First-principles data

Crystal & Symmetry & Case & Functional & Remark & Calculated band gap Eg [eV] & expt. \\
\hline
rhombohedral ordered Sr₀.₅Ca₀.₅O & R3̄m & - & HSE06 & - & 4.93 & - \\
orthorhombic sodium orthophosphate & Pnma & - & r2SCAN+rVV10 & - & 4.45 & - \\
hexagonal LiRaF₃ & P6₃/mmc & - & HSE06 & - & 9.36 & - \\
tetragonal Sr₂Se₂S & I4₁md & - & HSE06 & - & 1.20 & - \\
Zn2(TeO3)Cl2 & P21/c & - & HSE06 & - & 5.08 & - \\
SbOCl & Pnma & - & HSE06 & - & 3.18 & - \\
orthorhombic LiHCl₂ & Pmn2₁ & - & DD-RSH-CAM & - & 9.53 & - \\
orthorhombic CdBeSi₂O₆ & C222 & - & HSE06 & - & 5.17 & - \\
Ga6S7 & P3m1 & - & DD-RSH-CAM with spin-orbit coupling & - & 3.08 & - \\
cubic yttrium hydride oxide & F4̄3m & - & r²SCAN & - & 4.16 & YHO (fcc): optical gap = 3.6 eV (film, direct allowed transitions, approximate value) \\
tetragonal LiScMg₂Sn₂ & P4̄m2 & - & DD-r2SCANH with spin-orbit coupling & - & 0.92 & - \\
orthorhombic Rb₂Te₃ & Pnma & - & r²SCAN & - & 0.90 & - \\
monoclinic KBeBO₃ & C2/m & - & r²SCAN & - & 4.98 & - \\
rhombohedral Tl₃PO₃S & R3̄ & - & G0W0 with spin-orbit coupling & - & 2.91 & - \\
monoclinic Li₂AgBiSe₃ & Cc & - & DD-RSH-CAM with spin-orbit coupling & - & 2.36 & - \\
orthorhombic caesium metaarsenite & P2₁2₁2₁ & - & HSE06 & - & 4.57 & - \\
orthorhombic thallium(I) pertechnetate & Pnma & - & HSE06 & - & 3.35 & - \\
monoclinic Zn₁₀As₂S₁₃ & Cm & - & HSE06 & - & 2.41 & - \\
hexagonal mercury monoxide & P6₃mc & - & rev-vdW-DF2 & - & 0.00 & HgO (Pnma): band gap = 1.9 eV (powder) \\
rhombohedral CsGeBr3 & R3m & - & r2SCAN+rVV10 & - & 1.20 & - \\
orthorhombic lead bromide chloride & Pnma & - & HSE06 & - & 4.35 & - \\
triclinic BiAlBr₆ & P1̄ & - & HSE06 & - & 3.64 & - \\
tetragonal Pb₂InBr₅ & I4/mcm & - & HSE06+D3 & - & 3.43 & - \\
tetragonal Cu₄Cd₃WS₈ & I4̄m2 & - & HSE06 & - & 1.20 & - \\
monoclinic Ba₃CaP₂Br₂ & Cm & - & evGW0 & - & 2.63 & - \\
orthorhombic Cs₂LiAsO₄ & Cmc2₁ & - & HSE06 & - & 5.75 & - \\
monoclinic CoAlV₂O₈ & Cm & - & HSE06 & - & 2.86 & - \\
trigonal Dy₂CCl₂ & P3̄m1 & - & HSE06 & 4f levels left out & 1.53 & - \\
tetragonal ScRu₂Si₂ & I4/mmm & - & r²SCAN & - & 0.00 & - \\
monoclinic Li₂Mg₂TeO₆ & C2/m & - & r²SCAN & - & 3.95 & - \\
orthorhombic barium copper tin selenide & Ama2 & - & HSE06 & - & 1.54 & band gap = 1.72 eV (powder) \\
monoclinic vanadium dioxide fluoride & Cc & start: r²SCAN & GW (G₀W₀@r2SCAN) & - & 3.86 & - \\